BiTe (Fm-3m)
functional: SCAN
volume: 33.1 Å³ per atom
observed: volume = 33.85 Å³/atom (diffraction)

LaTa2Ge2 (I4/mmm), -0.75% biaxial strain in the (100) plane
functional: TASK
calculated band gap: 0.00 eV

GaTlSTe (P3m1), under biaxial strain of +3% in the (0001) plane, other dimensions fixed
functional: vdW-DF3-opt1
density of states within about 0.2 eV of the Fermi level: 0.114 states/eV per atom
energy relative to the unstrained cell: 10.16 meV/atom
mean in-plane stress, positive in tension: 1.963 GPa

NiPtBa2O6 (R-3m), at the lattice parameters of Sr2PtNiO6
functional: DFT (PBEsol)
density of states within about 0.2 eV of the Fermi level: 0.824 states/eV per atom
spin polarisation near the Fermi level: -27.81 %
largest spin moment on one atom: 0.828 μB

Sc2ZnSb4 (P-4m2), -0.8% biaxial strain in the (001) plane
functional: PET-MAD-S 1.6 (machine-learned potential)
volume: 24.1 Å³ per atom

Na6H2ClF3 (Cm)
functional: hybrid DFT (HSE06)
volume: 14.7 Å³ per atom

CrV2TiN4 (Imma), Imma atomic arrangement with 62% mixed pairs
functional: MACE-MPA-0 (machine-learned potential)
bulk modulus: 256 GPa

PtCoSi4 (P4/mmm)
functional: LAK
density of states within about 0.2 eV of the Fermi level: 0.198 states/eV per atom

AlCu2Nb (P63/mmc)
functional: DFT (r2SCAN)
density: 7.229 g/cm³
mean distance to the nearest neighbour: 2.517 Å
lattice constant a: 4.086 Å
lattice constant c: 7.846 Å
mean distance from the Nb site to its 8 nearest neighbours: 2.669 Å

ScNb3C2P2 (P3m1), +1% uniaxial strain along [1-100]
functional: hybrid DFT (HSE06)
density of states within about 0.2 eV of the Fermi level: 0.187 states/eV per atom
energy relative to the unstrained cell: 1.101 meV/atom
uniaxial stress, positive in tension: 2.742 GPa

Cu3Au-type Pt3Ti, uniaxial strain ∥ [110]: -3%
functional: hybrid DFT (HSE06)
calculated band gap: 0.00 eV

Ga5CoY (P4/mmm), under biaxial strain of +2.25% in the (001) plane, other dimensions fixed
functional: MACE-MPA-0 (machine-learned potential)
energy relative to the unstrained cell: 10.50 meV/atom
mean in-plane stress, positive in tension: 4.026 GPa